Task: estimate the DFT-PBEsol result for orthorhombic lanthanum dititanate [#36].
Answer: effective mass of electrons 1.40 m0

Task: estimate the DFT-PBE result for W2CrCN2 [#38] (under uniaxial strain of +0.5% in the [100] direction).
Answer: electronic density of states near the Fermi level (within about 0.2 eV) 0.507 states/eV per atom, elastic strain energy 0.655 meV per atom and stress along the uniaxial loading direction (positive for tension) 4.168 GPa

Q: What does DFT-PBE give for a sheet of SnPtS4 (+1% biaxial strain in its plane)?
A: The E_vac − E_CBM is 4.93 eV.

Task: estimate the DFT-PBEsol result for CoPt2NiAl4 [Amm2] (+3% biaxial strain in the (001) plane).
Answer: d_max from Al to its first coordination shell 3.108 Å and strain along the (001) plane normal -2.945 %

Task: estimate the PBE+D3(BJ) result for CrMoO5S [#6] (under biaxial strain of -1% in the (001) plane).
Answer: elastic strain energy 0.877 meV per atom and average in-plane normal stress (+ tensile, − compressive) -0.816 GPa

Task: estimate the DFT-PBEsol result for InZnY [#74] (under uniaxial strain of +1.5% in the [010] direction).
Answer: electronic density of states near the Fermi level (within about 0.2 eV) 0.807 states/eV per atom

Task: estimate the AM05 result for BiFeSr2O6 [#225] (remark: not the ground state; doubtful).
Answer: electronic density of states near the Fermi level (within about 0.2 eV) 0.195 states/eV per atom and spin polarization around the Fermi energy -83.85 %

Q: What does DFT-PBE give for SnSiGe2 [#160] (under biaxial strain of +1.6% in the (0001) plane)?
A: The a is 4.239 Å, the lattice parameter c is 20.40 Å, the crystallographic density Dx is 4.582 g/cc, the average nearest-neighbor distance ⟨dNN⟩ is 2.505 Å, the shortest Si–neighbor distance in the first coordination shell is 2.417 Å and the d_max from Si to its first coordination shell is 2.551 Å.

Task: estimate the DFT-PBE result for GaMgNaO3 [#15].
Answer: volume 12.5 Å3/atom

Task: estimate the DFT-PBE result for beta-YDS [#12] (shear strain of +3.38% between the [010] and [100] directions).
Answer: average nearest-neighbor distance ⟨dNN⟩ 1.758 Å, shortest Y–neighbor distance in the first coordination shell 2.232 Å and d_max from Y to its first coordination shell 2.351 Å

Q: What does DFT (LDA) give for NiCo2Rh [#25]?
A: The electronic density of states near the Fermi level (within about 0.2 eV) is 1.118 states/eV per atom, the spin polarization around the Fermi energy is -34.28 % and the largest atomic spin magnetic moment is 1.810 μB.

Q: What does hybrid DFT (HSE06) give for 2H-silicon carbide [#186] (starting from the wurtzite structure)?
A: The calculated bandgap energy is 3.23 eV.
Measurements on it find a band gap of 3.2 eV (2H).

Task: estimate the MACE-MPA-0 (machine-learned potential) result for Ru2PbSrO6 [#121].
Answer: volume 12.7 Å3/atom

Task: estimate the SevenNet-0 (machine-learned potential) result for Mn2PBr [R-3m] (remark: not the ground state).
Answer: VRH shear modulus G 17.04 GPa, Young's modulus E in the Hill approximation 46.86 GPa, elastic constant C11 109.5 GPa, elastic constant C12 52.92 GPa, elastic constant C13 32.81 GPa and elastic constant C33 106.8 GPa

Task: estimate the LAK result for Nb3Si3C4Ge2 [#156] (at a pressure of 20 GPa).
Answer: electronic density of states near the Fermi level (within about 0.4 eV) 0.348 states/eV per atom

Task: estimate the MS2 result for tungsten monosulfide [#187].
Answer: volume 14.2 Å3/atom

Q: What does PBE+U+D3(BJ) give for Cu2CdSnO4 [C2/m] (+0.75% biaxial strain in the (001) plane)?
A: The elastic strain energy is 0.871 meV per atom and the average in-plane normal stress (+ tensile, − compressive) is 1.348 GPa.

Task: estimate the DFT-PBE result for NiSm2Si4 [#63].
Answer: a 3.848 Å, b-axis lattice constant 37.49 Å and lattice parameter c 3.820 Å

Q: What does DFT-PBEsol give for BFO [#160] (at a pressure of 16 GPa)?
A: The electronic density of states near the Fermi level (within about 0.2 eV) is 0.542 states/eV per atom, the spin polarization around the Fermi energy is -69.69 % and the largest atomic spin magnetic moment is 2.306 μB.
Experimentally, BiFeO3 (rhombohedrally distorted perovskite, R3c) at ambient pressure has an ordered moment of 4.11 μB (single crystal, for Fe).

Task: estimate the revPBE+D3(BJ) result for Ca3GeO [#221] (keeping the Ca3PbO lattice) (remark: without LO-TO splitting).
Answer: highest optical phonon frequency at Γ 297 cm^-1

Task: estimate the DFT-PBEsol result for Al3ScZn2O8 [#166] (under biaxial strain of +1.6% in the (0001) plane).
Answer: strain along the (0001) plane normal -0.938 %

Task: estimate the PET-OMat-S (machine-learned potential) result for Ta3C2 [P63/mmc].
Answer: volume 13.4 Å3/atom

Q: What does DFT-PBE give for AlInSb2 [#160]?
A: The calculated direct band gap is 0.449 eV.

Q: What does DFT (r2SCAN) give for NaCl-type lutetium bismuthide?
A: The volume is 29.9 Å3/atom.